crystal	symmetry	case	experimental value	theory	computed minimum direct band gap [eV]
SnGe2SeTe2	P3m1, no. 156	(11-20) slab, 4.2 Å film	-	DFT-LDA	0.771
ordered In0.5Al0.5BSb2	Cm, no. 8	(010) slab, 4.0 Å film	-	r2SCAN meta-GGA	1.223
brookite titania	-	(010) slab, 9.3 Å film	bulk TiO2 (brookite, Pbca): band gap = 3.2 eV	DFT (PBE)	2.659
AuInTe2	R3m, no. 160	(11-20) slab, 4.5 Å film	-	DFT (PBE)	1.425
BiSbSe3	R3m, no. 160	2D sheet, 1 layer	-	HSE06+D3(BJ)	1.473
zincblende aluminium phosphide	-	(110) slab, 13.5 Å film	bulk AlP (F-43m): smallest direct gap = 3.6 eV (298 K)	HSE03	1.956
alpha-SnO	P4/nmm	sheet, 1 layer	bulk SnO (P4/nmm): smallest direct gap = 2.27 eV	r²SCAN+D3(BJ)	3.642
zinc dichloride	Pna2_1, no. 33	(010) slab, 7.8 Å film	-	HSE06@PBE	5.278
ordered Cd0.5Zn0.5S	P3m1, no. 156	-	-	HSE06@PBE	2.429
strontium sulphite	P2_1/m, no. 11	(010) slab, 7.9 Å film	-	HSE06@PBE	5.607
ordered Hf0.5Ti0.5O2	Pmma, no. 51	-	-	HSE06 hybrid DFT	3.668
2H-SiC	P63mc	(11-20) surface, 12.3 Å film, hydrogen-capped	bulk SiC (cubic, F-43m): smallest direct gap = 6.0 eV (300 K)	DFT (PBE)	2.675
ordered Si0.5Ge0.5	P3m1, no. 156	(11-20) slab, 5.9 Å film, hydrogen-capped	-	DFT (PBE)	1.479
Ga3NO3	P6_3/m, no. 176	(0001) slab, 6.2 Å film	-	HSE06@PBE	3.011
LiNO2	Imm2, no. 44	(100) slab, 9.9 Å film	-	HSE06@PBE	4.667
ordered Sc0.5Al0.5N	R-3m, no. 166	(11-20) slab, 7.6 Å film	-	WC	0.814
α-cristobalite silicon dioxide	P4_12_12, no. 92	(100) slab, 5.0 Å film	bulk SiO2 (P42/mnm): optical gap = 8.75 eV (single crystal, 290 K, optical absorption threshold)	HSE06 hybrid DFT	7.649
YInB2N4	Cm, no. 8	(010) slab, 7.2 Å film	-	DFT (PBE)	1.167
tetragonal lanthanum orthovanadate	-	(100) slab, 7.5 Å film	-	r2SCAN meta-GGA	3.681
Sc2GeHfO7	Cm	(010) surface, 13.2 Å film	-	DFT (PBEsol)	3.928
calcium dibromide	-	slab cut parallel to the (001) plane, about 11 Å thick, with Sr for the outermost Ca	-	HSE06 hybrid DFT	5.088
Ge2N2O	Cmc21	(010) surface, 8.7 Å film	-	HSE06@PBE	3.073
Li2NbBiO6	R-3, no. 148	-	-	DFT-LDA	1.404
wurtzite InN	P63mc	(10-10) surface, 12.4 Å film	bulk InN (P63mc): band gap = 0.7 eV (photoluminescence)	rev-vdW-DF2	0.189